Computed values

[r²SCAN] tetragonal barium indate (Ba2In2O5) (No. 121): static relative permittivity = 16.1
[DFT-LDA] Mg2ZrO4 (C2/m): E_f = -3.29 eV per atom
[HSE06+D3(BJ)] monoclinic ZrTiSe5S (No. 6): cell volume per atom = 20.8 A^3/atom
[GFN1-xTB (tight binding)] paraguanajuatite (bismuth(III) selenide), uniaxial [11-20] strain of +2.4%, laterally clamped (remark: without LO-TO splitting): highest optical phonon frequency at Γ = 205 cm⁻¹ [measured: unstrained Bi2Se3 (R-3m): highest zone-centre phonon 173 cm⁻¹ (Raman)]
[HSE] Sc3In3Ga2N8 (P2/m), -2.4% biaxial strain in the (010) plane: calculated smallest valence-to-conduction band gap at the same k-point = 2.728 eV
[r2SCAN+D3(BJ)] monoclinic TaPt2S3TeSe2 (No. 8): cell volume per atom = 21.5 A^3/atom
[DFT-LDA] orthorhombic Al4PAs3 (No. 25), -1.5% uniaxial deformation along [001]: calculated E_gap = 1.17 eV
[DFT-LDA] CS14 (R-3m), at 4.5 GPa: cell volume per atom = 19.1 A^3/atom [measured: CS14 (R-3m) at ambient pressure: volume 25.30 Å³/atom (diffraction)]